We ran rev-vdW-DF2 on ScBN2 (space group P-6m2) (on the lattice of AlBN2) and found that its density of states within about 0.2 eV of the Fermi energy is 0.444 states/eV per atom and its Fermi velocity averaged over the Fermi surface is 2.574 10⁵ m/s.
When GeSi₂C₃ (space group I4̄m2) (at the lattice parameters of PbSi₂C₃) is calculated with PBE0@PBE, the calculated E_g is 2.86 eV.
In the lab, LaLuO3 (Pnma) shows an optical gap of 5.6 eV (at an unstated temperature, on a single crystal). We ran GGA-PBE on lanthanum lutetium oxide (LaLuO₃) (space group P3m1) and found that its calculated direct band gap is 4.439 eV.
When ScInAl₂O₆ (space group P3̄m1) (-1% [112̄0] uniaxial strain) is calculated with SevenNet-0 (machine-learned potential), the atomic volume is 10.9 Å3/atom.
We ran TPSS on cubic rhenium trioxide (remark: doubtful) and found that its density of states within about 0.2 eV of the Fermi energy is 0.226 states/eV per atom.
We ran DFT-LDA on Ga₃Al₂BN₆ (space group Cm) and found that its calculated direct band gap is 3.191 eV.
When W₃Ag (space group P2/m) (5 GPa) is calculated with GGA-PBE, the cell length a is 2.684 Å, the unit-cell parameter b is 4.531 Å, the c lattice constant is 5.388 Å, the theoretical density is 16.98 g/cm³, the mean NN distance is 2.684 Å and the shortest center-to-vertex distance in the W coordination polyhedron is 2.684 Å.
We ran r²SCAN on 3C-germanium carbide and found that its ε_∞ (isotropic average) is 7.546, its long-wavelength index of refraction (isotropic average) is 2.747 and its double refraction (n_e − n_o) is 0.000.
When IrPt7 (space group Cmmm) (-1% biaxial strain in the (001) plane) is calculated with PET-OMat-S (machine-learned potential), the atomic volume is 15.4 Å3/atom.
We ran rev-vdW-DF2 on Cd₅SeTe₄ (space group I4/mmm) and found that its density of states within about 0.2 eV of the Fermi energy is 0.465 states/eV per atom, its shear modulus (VRH average) is 22.39 GPa, its Hill Young's modulus E_H is 58.61 GPa, its second-order elastic constant C11 is 79.75 GPa, its second-order elastic constant C12 is 44.87 GPa and its second-order elastic constant C13 is 30.45 GPa.
When Ru2PtAgAl (space group I4mm) (+4.5% uniaxial strain along [110]) is calculated with GGA-PBEsol (remark: doubtful), the strain energy per atom is 15.30 meV/atom.
We ran GGA-PBEsol on In6GaP5As2 (space group I4mm) (+0.8% biaxial strain in the (001) plane) and found that its calculated E_g is 0.00 eV.